Simulation summary

ZrTa₄C₅ (space group C2/m, monoclinic) / PET-OMat-S (machine-learned potential) / Hill-averaged shear modulus G_H: 185.1 GPa / Young's modulus (Voigt–Reuss–Hill average): 458.3 GPa / Voigt-Reuss-Hill Poisson ratio ν_VRH: 0.238 / isotropic aggregate V_P: 6.537 km/s / polycrystalline transverse sound velocity: 3.833 km/s / elastic-constant Debye temperature T_D: 560.0 K [measured: ZrTa4C5 (Fm-3m): shear modulus = 178 GPa (298 K, about 91% dense), Young's modulus = 406.4 GPa (298 K, about 91% dense), Poisson's ratio = 0.212 (298 K, about 89% dense)]
Ga6P4AsSb (space group Cm) / GFN1-xTB (tight binding) / Hill-averaged shear modulus G_H: 33.79 GPa / Young's modulus (Voigt–Reuss–Hill average): 86.26 GPa / Voigt-Reuss-Hill Poisson ratio ν_VRH: 0.276 / empirical Vickers hardness estimate: 5.103 GPa / isotropic aggregate V_P: 5.032 km/s / polycrystalline transverse sound velocity: 2.797 km/s
Ti2MoGeSi5 (space group Cm) / PET-OMat-S (machine-learned potential) / Hill-averaged shear modulus G_H: 90.04 GPa / Young's modulus (Voigt–Reuss–Hill average): 222.8 GPa
ZrTa₄W₃C₈ (space group R3m, rhombohedral) / PET-MAD-S 1.6 (machine-learned potential) / Hill-averaged shear modulus G_H: 145.6 GPa / Young's modulus (Voigt–Reuss–Hill average): 371.4 GPa / C11: 457.9 GPa / C12: 176.2 GPa / C13: 195.5 GPa / C33: 431.0 GPa
hcp scandium / PET-MAD-S 1.6 (machine-learned potential) / Hill-averaged shear modulus G_H: 34.80 GPa / Young's modulus (Voigt–Reuss–Hill average): 84.08 GPa / C11: 97.10 GPa / C12: 26.80 GPa / C13: 24.17 GPa / C33: 88.11 GPa [measured: shear modulus = 29.1 GPa (α, close-packed hexagonal, 300 K), Young's modulus = 74.4 GPa (CRC handbook value), C11 = 99.3 GPa (α, hcp, 300 K), C12 = 39.7 GPa (295 K, measured values compiled by Hearmon), C13 = 29.4 GPa (single crystal), C33 = 106.9 GPa (α, hcp, 300 K)]
TaNbAsP (space group Cm) / PET-OMAD-S (machine-learned potential) / Hill-averaged shear modulus G_H: 92.24 GPa / Young's modulus (Voigt–Reuss–Hill average): 235.8 GPa
cubic perovskite barium tin oxide / MACE-MPA-0 (machine-learned potential) / Hill-averaged shear modulus G_H: 83.00 GPa / Young's modulus (Voigt–Reuss–Hill average): 206.1 GPa / C11: 246.7 GPa / C12: 76.05 GPa / C44: 81.50 GPa [measured: shear modulus = 99.9 GPa (cubic, ceramic), Young's modulus = 244 GPa (powder, ultrasonic pulse-echo)]
cubic perovskite potassium germanium iodide / DFT-PBEsol / Hill-averaged shear modulus G_H: 11.35 GPa / Young's modulus (Voigt–Reuss–Hill average): 28.86 GPa / C11: 50.05 GPa / C12: 6.57 GPa / C44: 7.11 GPa
HgSnS₂ (space group P4/mmm, tetragonal) / MACE-MPA-0 (machine-learned potential) / Hill-averaged shear modulus G_H: 17.30 GPa / Young's modulus (Voigt–Reuss–Hill average): 46.79 GPa / Voigt-Reuss-Hill Poisson ratio ν_VRH: 0.353 / isotropic aggregate V_P: 3.336 km/s / polycrystalline transverse sound velocity: 1.592 km/s / elastic-constant Debye temperature T_D: 186.6 K
PbSi₂N₄ (space group I4̄2d, tetragonal) / SevenNet-0 (machine-learned potential) / Hill-averaged shear modulus G_H: 56.48 GPa / Young's modulus (Voigt–Reuss–Hill average): 150.7 GPa / C11: 221.7 GPa / C12: 109.7 GPa / C13: 134.1 GPa / C33: 169.2 GPa
barium hexaboride (BaB₆) (space group Pm3̄m, cubic) / DFT-PBEsol / Hill-averaged shear modulus G_H: 134.1 GPa / Young's modulus (Voigt–Reuss–Hill average): 310.4 GPa / C11: 396.0 GPa / C12: 28.67 GPa / C44: 108.4 GPa / Voigt-Reuss-Hill Poisson ratio ν_VRH: 0.158 [measured: Young's modulus = 385 GPa (298 K)]
CdZnGa4O8 (space group F-43m) / DFT-PBEsol / Hill-averaged shear modulus G_H: 64.48 GPa / Young's modulus (Voigt–Reuss–Hill average): 172.6 GPa / C11: 229.7 GPa / C12: 152.2 GPa / C44: 90.66 GPa